| Compound | Symmetry | Case | Functional | Remark | Result | experiment |
|---|---|---|---|---|---|---|
| rhombohedral MoSi2P4 | R3m, No. 160 | - | r²SCAN | - | average volume per atom 19.1 Å³ per atom | - |
| ZrWC2 | R-3m | - | r²SCAN | - | crystallographic density Dx 10.81 g/cm3; energy above the convex hull of competing phases 115 meV atom⁻¹; E_coh 7.70 eV/atom; DOS(EF) 0.27 per eV per atom | - |
| rhombohedral Ag8HfNb7O24 | R3, No. 146 | neutral Va(O) center, O-rich | r²SCAN | - | formation energy 0.48 eV | - |
| Sc3In3Se4S2 | P-3m1 | - | HSE06 | - | calculated bandgap 0.55 eV | - |
| orthorhombic CdTe | Pbca, No. 61 | - | r2SCAN+rVV10 | - | calculated bandgap 1.30 eV | CdTe (F-43m): band gap 1.45 eV (298 K) |
| ScRhGe | P-62m | - | r²SCAN | - | magnetic moment 0.00 Bohr magnetons per atom | - |
| triclinic AuRh2Te4 | P-1, No. 2 | - | r2SCAN+rVV10 | - | ΔEf -0.35 eV/atom | - |
| tetragonal ZrPt8Si4 | I4/mmm, No. 139 | (110) surface | r²SCAN | perhaps lowered by a distortion | surface energy σ 0.95 J m-2 | - |
| orthorhombic Ba2NiGe2 | Cmmm, No. 65 | (310) surface, ISPIN = 1 | r²SCAN | - | work function φ 2.80 eV | - |
| cubic Mg3Ga10Sn3P16 | P-43n, No. 218 | - | r²SCAN | - | bulk modulus B0 77 GPa | - |
| orthorhombic TeSO5 | P212121, No. 19 | - | r2SCAN+rVV10 | - | crystallographic density Dx 4.34 g/cm3; energy above the convex hull of competing phases 10 meV atom⁻¹; E_coh 4.09 eV/atom | - |
| monoclinic Mg3Mo7O24 | Pc, No. 7 | - | r2SCAN+U | - | crystallographic density Dx 3.20 g/cm3; energy above the convex hull of competing phases 36 meV atom⁻¹ | - |
| Dy4InGa3O12 | Ia-3 | - | r²SCAN | - | bulk modulus B0 162 GPa | - |
| orthorhombic ordered NbGaGe0.5Si0.5 | Pmma, No. 51 | - | r²SCAN | - | magnetic moment 0.00 Bohr magnetons per atom | - |
| La4Ir9Si2 | P-3m1 | (0001) surface | r2SCAN+rVV10 | - | work function φ 3.17 eV | - |
| trigonal MnI2 | P-3m1, No. 164 | - | r2SCAN+rVV10 | - | calculated bandgap 2.47 eV | MnI2 (P-3m1): band gap 4.4 eV (film, 1 layer, scanning tunnelling microscopy and spectroscopy) |
| orthorhombic PdO2 | Pnnm, No. 58 | - | r2SCAN+rVV10 | - | calculated bandgap 0.46 eV | - |
| rhombohedral ordered Ga0.5Al0.5Sb | R3m, No. 160 | (11-20) surface | r2SCAN+rVV10 | - | surface energy σ 0.73 J m-2 | - |
| monoclinic ThHf2O6 | P21/c, No. 14 | - | r²SCAN | - | ΔEf -3.83 eV/atom | - |
| monoclinic Ir10Au22Be15 | P2/m, No. 10 | compare: mixture | RPBE | - | RPBE equilibrium volume 14.49 Å³ per atom; RPBE formation energy -0.304 eV/atom | - |
| monoclinic MoO3 | P2/c, No. 13 | - | r2SCAN+U | - | crystallographic density Dx 4.42 g/cm3; energy above the convex hull of competing phases -37 meV atom⁻¹ | MoO3 (rhombic, Pnma): density 4.7 g/cm³ |
| orthorhombic DyRuSi2 | Pbcm, No. 57 | neutral Va(Dy) center, Dy-rich | r²SCAN | - | formation energy 4.19 eV | - |
| tetragonal V5Mn4Fe2 | I4/mmm, No. 139 | (103) surface | r²SCAN | - | surface energy σ 2.49 J m-2 | - |
| orthorhombic CaBi4Ti4O15 | - | - | HSE06 | - | calculated lowest direct bandgap 4.04 eV | band gap 3.36 eV |